{"formula": "lead selenide (PbSe)", "sg": "P3̄m1", "case": "neutral Se-site vacancy (V_Se), 36-atom supercell", "observed": "undoped PbSe (phase not stated): band gap = 0.27 eV (bulk)", "xc": "r2SCAN", "remark": "doubtful: the cells may differ in a second way, such as a distortion that only some of them made, so their differences needn't come from the stated change", "computed widest gap near the Fermi level [eV]": 0.208, "computed gap between filled and empty levels [eV]": 0.182}
{"formula": "cesium copper fluoride (Cs₃CuF₆)", "sg": "P1̄", "xc": "HSE06", "computed widest gap near the Fermi level [eV]": 3.971, "computed gap between filled and empty levels [eV]": 3.863, "largest spin moment on one atom [μB]": 1.211}
{"formula": "2H-MoS2", "sg": "P63/mmc", "case": "Pt substituting for Mo, 1 in 8", "xc": "HSE06", "computed widest gap near the Fermi level [eV]": 0.737, "computed gap between filled and empty levels [eV]": 0.737}
{"formula": "In2Ga3AlAs6", "sg": "P2", "xc": "r2SCAN", "computed widest gap near the Fermi level [eV]": 0.736, "computed gap between filled and empty levels [eV]": 0.736}
{"formula": "Sr2ZnO2I2", "case": "Cl substituting for O in a sheet, 1 in 8", "xc": "HSE06", "computed widest gap near the Fermi level [eV]": 2.908, "computed gap between filled and empty levels [eV]": 0.000}
{"formula": "cubic SrTiO₃", "sg": "Pm3̄m", "observed": "band gap = 3.2 eV (powder, photoelectrochemical photocurrent spectrum)", "xc": "HSE06", "computed widest gap near the Fermi level [eV]": 3.321, "computed gap between filled and empty levels [eV]": 3.321}
{"formula": "P", "sg": "Amm2", "case": "substitutional C atom (C_P) (site 4 of 4), substituted fraction x = 1/24", "observed": "undoped P (orthorhombic black phosphorus (A17), Cmce): band gap = 0.35 eV", "xc": "r2SCAN+rVV10", "computed widest gap near the Fermi level [eV]": 0.789, "computed gap between filled and empty levels [eV]": 0.000}
{"formula": "MgSiO₃ post-perovskite", "case": "Se-on-Mg substitution (Se_Mg), 16.7% Se doping", "observed": "undoped MgSiO3 (enstatite, Pbca): band gap = 8.8 eV (300 K, normal-incidence specular reflectance)", "xc": "TASK", "computed widest gap near the Fermi level [eV]": 3.377, "computed gap between filled and empty levels [eV]": 3.377}
{"formula": "Al₄CN₂O", "sg": "I4̄2m", "xc": "HSE06", "computed widest gap near the Fermi level [eV]": 3.018, "computed gap between filled and empty levels [eV]": 3.018}
{"formula": "BaMgLaRuO₆", "sg": "I4̄", "xc": "r2SCAN+rVV10", "remark": "not the ground state", "computed widest gap near the Fermi level [eV]": 0.953, "computed gap between filled and empty levels [eV]": 0.953}
{"formula": "Al₈PAs₆Sb", "sg": "Pmm2", "xc": "LDA", "computed widest gap near the Fermi level [eV]": 1.005, "computed gap between filled and empty levels [eV]": 1.005}
{"formula": "Cd₂Hg₂SeTe₃", "sg": "Pmm2", "case": "neutral Te-site vacancy (V_Te) (site 1 of 2), 32-atom supercell", "xc": "HSE06", "computed widest gap near the Fermi level [eV]": 1.257, "computed gap between filled and empty levels [eV]": 1.257}
{"formula": "ordered Cs₀.₆Li₀.₄Br", "sg": "Imm2", "xc": "HSE06", "computed widest gap near the Fermi level [eV]": 5.503, "computed gap between filled and empty levels [eV]": 5.503}
{"formula": "BiTaO4", "sg": "Pnc2", "case": "neutral Ta vacancy, 24-atom cell", "observed": "undoped BiTaO4 (phase not stated): band gap = 2.6 eV", "xc": "HSE06", "computed widest gap near the Fermi level [eV]": 1.676, "computed gap between filled and empty levels [eV]": 0.000}
{"formula": "rhombohedral Sb₂Te₃", "case": "Cr-on-Sb substitution (Cr_Sb), substituted fraction x = 1/14", "observed": "undoped Sb2Te3 (R-3m): band gap = 0.28 eV", "xc": "M05-2X", "computed widest gap near the Fermi level [eV]": 2.099, "computed gap between filled and empty levels [eV]": 2.099, "net spin moment of the cell [μB]": 3, "largest spin moment on one atom [μB]": 3.574}
{"formula": "lithium scandium thallium fluoride (LiScTl₂F₆)", "sg": "Fm3̄m", "case": "Cl-on-F substitution (Cl_F), substituted fraction x = 1/18", "xc": "r2SCAN+rVV10", "computed widest gap near the Fermi level [eV]": 4.302, "computed gap between filled and empty levels [eV]": 4.302}